DFT results

| formula | symmetry | case | theory | remark | result | observed |
|---|---|---|---|---|---|---|
| wurtzite SiGe | P63mc | -1.2% equibiaxial strain in (0001) | DFT (r2SCAN) | - | energy relative to the unstrained structure 4.423 meV atom⁻¹; mean in-plane stress σ∥ (positive = tensile) -2.720 GPa | - |
| Mg4Sb2O | I4/mmm | - | WC | - | calculated bandgap 0.2 eV | - |
| MgHf2Ti | P4/mmm | - | DFT (r2SCAN) | - | ΔHf 0.0 eV per atom | - |
| CaCdMgSi2 | I-4m2 | - | PET-MAD-S 1.6 (machine-learned potential) | - | ΔHf -0.3 eV per atom | - |
| A15 Nb3Sn | Pm-3n | - | LAK | - | ΔHf -0.2 eV per atom | NbSn0.3333 (alloy, Pm-3n): formation enthalpy -21.59 kJ/mol (298 K, Knudsen effusion mass spectrometry at high temperature) |
| CaYPt2 | P4/mmm | - | r²SCAN+rVV10 | - | ΔHf -1.1 eV per atom | - |
| Sr2Cd2In6O12Te | Fmm2 | - | hybrid DFT (HSE06) | - | calculated bandgap 1.9 eV | - |
| Li2AcBSeS3 | Cm | - | DFT-PBEsol | - | hole effective mass (harmonic mean over directions) 0.687 m0; G_VRH 32.76 GPa; isotropic Young's modulus in the Voigt–Reuss–Hill (VRH) scheme 83.87 GPa; highest zone-center phonon frequency of the computed cell 635.6 cm^-1; E_mix (ref. Li2AcBS4 and Li2AcBSe4, both I-42m) 2.858 meV atom⁻¹; VRH Poisson's ratio 0.280 | - |
| AgBS2 | P21 | - | hybrid DFT (HSE06) | - | calculated direct band gap 2.260 eV | - |
| Ce3GaN | Pm-3m | - | AM05 | - | volume 22 Å3/atom | - |
| B2Al2NP3 | C2 | - | MS1 | - | volume 13 Å3/atom | - |
| Be3CdZn2Se6 | P3m1 | - | OFR2 | - | me* 0.19 m0 | - |
| CaTl2SiSe4 | I-42m | - | GLLB-SC | - | calculated direct band gap 2.110 eV | - |
| WPd2Ag | P4/mmm | +1.5% equibiaxial strain in (001) | EAM (force field) | - | energy relative to the unstrained structure 2.486 meV atom⁻¹; mean in-plane stress σ∥ (positive = tensile) 1.518 GPa | - |
| LaInTe2 | R3m | - | DFT (r2SCAN) | - | cell parameter a 4.628 Å; lattice constant c 24.72 Å; mass per unit volume 5.530 g/cm^3; ⟨dNN⟩ 3.283 Å; shortest Te nearest-neighbour distance 3.219 Å; longest center-to-vertex distance in the Te coordination polyhedron 3.604 Å | - |
| V4AuC2S | P-6m2 | - | DFT (r2SCAN) | - | phonon-limited basal-plane resistivity at 300 K 47.05 μΩ·cm; phonon-induced electrical resistivity in the c direction at 300 K 89.73 μΩ·cm; total EPC strength λ 0.534; electronic mean free path at T = 300 K 2.638 nm | - |
| GeSi5N8 | F-43m | +1.6% strain applied along the [111] axis | GFN1-xTB (tight binding) | - | energy relative to the unstrained structure 3.263 meV atom⁻¹; σ_uniaxial (tensile > 0) 7.043 GPa | - |
| CrSe2 | R-3m | - | r²SCAN+rVV10+SOC | - | magnetization M 0.8 μB/atom | - |
| Y2RuCoZn | Imm2 | - | DFT (r2SCAN) | - | DOS near EF (about ±0.2 eV) 0.703 states/eV per atom | - |
| Ta2Pt2In | I4/mmm | - | PET-OMAD-S (machine-learned potential) | - | ΔHf -0.4 eV per atom | - |
| CsLiO2Cl | Cm | - | hybrid DFT (HSE06) | without LO-TO splitting | maximum zone-center phonon frequency (no LO-TO splitting) 1288 cm^-1 | - |
| Ar | Pm-3n | - | vdW-DF2 | - | volume 38 Å3/atom | - |
| Ti4Ru3Ag | Pmmm | - | r²SCAN+D3(BJ)-ATM+SOC | - | ΔHf -0.5 eV per atom | - |
| MgCdZn2Se4 | P-42m | - | DFT-PBEsol | - | single-crystal elastic constant C13 48.44 GPa; single-crystal elastic constant C33 77.19 GPa; single-crystal elastic constant C44 27.56 GPa; VRH Poisson's ratio 0.339; longitudinal sound velocity vl (polycrystalline) 4.127 km/s; isotropic aggregate VS 2.036 km/s | - |
| Pd9AlSn2 | P-3m1 | - | WC | doubtful: it includes the strain energy of another functional's geometry | E_mix (ref. Pd3Sn and Pd3Al, both Pm-3m) 15.28 meV atom⁻¹ | - |
| Pt4P3N5 | R3 | - | DFT-PBEsol | - | ΔHf -0.1 eV per atom | - |
| LaCo2Ga | R-3m | - | AM05 | - | DOS near EF (about ±0.2 eV) 1.108 states/eV per atom; avg. Fermi velocity vF 2.500 10⁵ m/s; spin polarization near the Fermi level -28.55 %; highest spin moment of any atom 0.357 Bohr magnetons | - |
| MgY3N | Pmmm | - | hybrid DFT (HSE06) | - | elastic Debye temperature θD 343.1 K | - |
| cubic Laves phase NbCr2 | - | +2.4% strain applied along the [110] axis | TASK | - | DOS near EF (about ±0.2 eV) 0.932 states/eV per atom | - |
| Sc2InAl3N6 | P3m1 | - | DFT-PBEsol | - | ε(0) 31 | - |
| Ta2BeCo3 | R-3m | cell parameters taken from Ta2BeNb3 | DFT (r2SCAN) | - | wavenumber of the lowest-lying optical phonon at the Brillouin zone centre (negative if imaginary) 53.06 cm^-1 | - |
| CsKSb2O4 | C2 | - | WC | doubtful: it includes the strain energy of another functional's geometry | E_mix (ref. CsSbO2 and KSbO2, both C2/c) 15.44 meV atom⁻¹ | - |